DFT results

## VFe₂ZnN (P4/mmm)
MACE-MPA-0 (machine-learned potential) results
remark: not the ground state
lowest optical phonon at the zone centre (negative if imaginary): 87.78 cm⁻¹

## KNbO3 (R-3)
r2SCAN meta-GGA results
energy of formation: -2.75 eV/atom
lab value: KNbO3 (orthorhombic perovskite, Amm2): formation enthalpy -1336 kJ/mol (powder, 298 K, oxide melt solution calorimetry with thermochemical cycle)

## Na₂LiRhH₆ (P3̄m1), +1.6% biaxial strain in the (0001) plane, other dimensions held
r2SCAN meta-GGA results
lowest optical phonon at the zone centre (negative if imaginary): 92.16 cm⁻¹

## Ta₅Mo (Cmmm)
HSE06 hybrid DFT results
energy of formation: -0.06 eV/atom

## Nb₅C₂N₃ (P6̄m2)
DFT (PBEsol) results
energy of formation: -0.92 eV/atom

## AuO2F6 (P-1), at 1 GPa
r2SCAN+D3(BJ) results
lowest optical phonon at the zone centre (negative if imaginary): 95.87 cm⁻¹

## SrAgSn (P6₃/mmc)
rev-vdW-DF2 results
volume: 28.1 Å³/atom

## MgZn₅Te₆ (Pmm2)
DFT (PBEsol) results
static permittivity: 10.9

## ordered MgS₀.₂₅Se₀.₇₅ (Pm3̄m), -0.8% uniaxial strain along [110]
DFT (PBEsol) results
lowest optical phonon at the zone centre (negative if imaginary): 79.57 cm⁻¹

## TaSi₅C₆ (P3m1)
r2SCAN+D3(BJ)-ATM results
energy of formation: -0.23 eV/atom

## Ca4As2BrI (R-3m)
r2SCAN meta-GGA results
static permittivity: 12.2

## half-Heusler HfPdSn (F4̄3m), +2.4% biaxial strain in the (111) plane
r2SCAN meta-GGA results
energy relative to the unstrained cell: 18.56 meV/atom
mean in-plane stress, positive in tension: 5.728 GPa

## SiBr₄ (silicon tetrabromide) (I4̄2m)
rev-vdW-DF2 results
remark: without LO-TO splitting
top optical phonon: 452 cm-1

## In2Al3As3Bi2 (Imm2)
AM05 results
density of states within about 0.2 eV of the Fermi level: 0.079 states/eV per atom

## 2H-barium nickelate, +1.5% biaxial strain in the (10-10) plane, other dimensions held
HSE06 hybrid DFT results
calculated smallest direct gap: 3.191 eV

## ordered YSc₀.₅Ga₀.₅N₂ (R3m)
PET-OMAD-S (machine-learned potential) results
lowest optical phonon at the zone centre (negative if imaginary): 79.78 cm⁻¹